Zr2NbSe6 in C2/m, sheet, 1 layer by DFT (LDA) -> near-Fermi-level density of states (DOS, window half-width ≈ 0.2 eV) 0.391 states/eV per atom
Mn3Si (trimanganese silicide) in Pmmn, #59 by HISS -> calculated VBM–CBM gap 0.0 eV; vs experiment: Mn3Si (Fm-3m): band gap = 0 eV (a metal, no gap)